First-principles data

HSE06 run on Al2HfSiSe4 (P-3m1) finished: calculated energy band gap = 0.63 eV
r2SCAN+rVV10 run on SrGeOSe2 (P2_12_12_1) finished: calculated energy band gap = 2.84 eV; vs observed: band gap = 3.16 eV (UV-vis diffuse reflectance)
HSE06 run on K7Ga9S16 (P1) finished: calculated energy band gap = 3.44 eV
HSE06 run on Ba2CaH6 (P-3m1) finished: calculated energy band gap = 3.07 eV
HSE06 run on KNbO3 (potassium niobate) (P2/c) finished: calculated energy band gap = 5.18 eV
HSE06 run on KC3ON4H (P2_1/c) finished: calculated energy band gap = 3.53 eV
r²SCAN run on Pt3Ni4 (R3) finished: calculated energy band gap = 0.00 eV
G0W0 with spin-orbit coupling run on As2S5 (arsenic pentasulfide) (Fdd2) finished: calculated energy band gap = 3.47 eV; vs observed: As2S5 (amorphous): optical gap = 2.2 eV (optical absorption edge)
HSE06 run on BiHf7Si7O32B (Pm) finished: calculated energy band gap = 3.86 eV
r²SCAN run on Nb2Hf7RbN10 (R-3m) finished: calculated energy band gap = 0.00 eV
HSE06 run on olivine-type ScLiSiO4 finished: calculated energy band gap = 6.65 eV
HSE06 run on B-Nb2O5 (C2/c) finished: calculated energy band gap = 4.07 eV; vs observed: Nb2O5 (phase not stated): band gap = 3.4 eV (n-type)
r2SCANh run on Cs2GaTaSe4S (C2) finished: calculated energy band gap = 1.15 eV
HSE06 run on Bi4NbO7Cl3 (Cm) finished: calculated energy band gap = 2.29 eV
HSE06 run on BiCe11O24 (P2/m) finished: calculated energy band gap = 1.32 eV
HSE06 run on Ti2ThK2O7 (Cmc2_1) finished: calculated energy band gap = 4.28 eV
r²SCAN run on AlB2-type LuB2 (P6/mmm) finished: calculated energy band gap = 0.00 eV
DD-r2SCANH with spin-orbit coupling run on Zn3Se2S (Imm2) finished: calculated energy band gap = 3.06 eV
r²SCAN run on ReMo2Ca2RbO12 (P2/c) finished: calculated energy band gap = 3.46 eV
HSEsol run on ordered Mg0.5Cd0.5S (P-4m2) finished: calculated energy band gap = 3.09 eV
HSE06+D3 run on BiGaF8 (C2/m) finished: calculated energy band gap = 3.81 eV
HSE06 run on ZnMoSi2N4Cl2 (Pc) finished: calculated energy band gap = 2.33 eV
HSE06 run on Bi3Nb2Sc3 (P6_3/mcm) finished: calculated energy band gap = 0.00 eV
B3LYP run on SnCu12Si5O18 (P1) finished: calculated energy band gap = 2.42 eV